Computed values

monoclinic MoO2 (P21/c) by r2SCAN+rVV10 -> volume 11 Å³/atom; vs observed: volume 10.96 Å³/atom (diffraction)
O4Pb2Th (P4_2/mbc, No. 135) by r2SCAN+U -> volume 22 Å³/atom
CsKC8 (P-3m1) by r2SCAN+rVV10 -> volume 21 Å³/atom
AlGe2Ir2PdTe3 (P2_1/c, No. 14) by r2SCAN+rVV10 -> volume 20 Å³/atom
Ba10In12OSe9 (Cm, No. 8) by r2SCAN+rVV10 -> volume 32 Å³/atom
AgMo7Se11Te3 (R3, No. 146) by r2SCAN+rVV10 -> volume 23 Å³/atom
AsClO2Pb (P2_12_12_1, No. 19) by r²SCAN -> volume 20 Å³/atom; vs observed: volume 19.56 Å³/atom (diffraction)
Ga5La2Pd3 (Ibam, No. 72) by r²SCAN -> volume 20 Å³/atom
CuKNd2S4 (Cmcm, No. 63) by r²SCAN -> volume 25 Å³/atom; vs observed: volume 24.27 Å³/atom (diffraction)
BaSi2O2N2 (P21/c) by r²SCAN -> volume 14 Å³/atom; vs observed: BaSi2O2N2 (Pbcn): volume 13.27 Å³/atom (diffraction)
BaLiMg2MnO12P2 (P-3, No. 147) by r2SCAN+rVV10 -> volume 12 Å³/atom
Sc4SiTe4 (I4/m) by r²SCAN -> volume 26 Å³/atom
Al4C6Nb12PSi (P-6, No. 174) by r²SCAN -> volume 14 Å³/atom
CsSc2Te2 (I4/mmm, No. 139) by r²SCAN -> volume 35 Å³/atom
N5Rh4Ti6 (P-3m1, No. 164), NM calculation by r²SCAN -> volume 11 Å³/atom
Lu14Si14O47 (C2/m) by r²SCAN -> volume 13 Å³/atom
K4Se4Sn (P-42_1c, No. 114) by r2SCAN+rVV10 -> volume 34 Å³/atom
Ca2ZnGeO5 (Pnma) by GGA-PBEsol -> volume 13 Å³/atom
BeHgTe4Zn2 (I-42m, No. 121) by r2SCAN+rVV10 -> volume 28 Å³/atom
InMg2Pt (P6_3/mmc, No. 194) by r²SCAN -> volume 20 Å³/atom
Ba6GdNaO24Ti6Zr2 (Cm, No. 8) by r²SCAN -> volume 13 Å³/atom
Al2NaNi4Si2Sr2 (P4/mmm, No. 123) by r²SCAN -> volume 20 Å³/atom
AlAsGeO8Ti (P3_1, No. 144) by HSE -> volume 15 Å³/atom
AlN3Nd2 (C2/c, No. 15) by r²SCAN -> volume 15 Å³/atom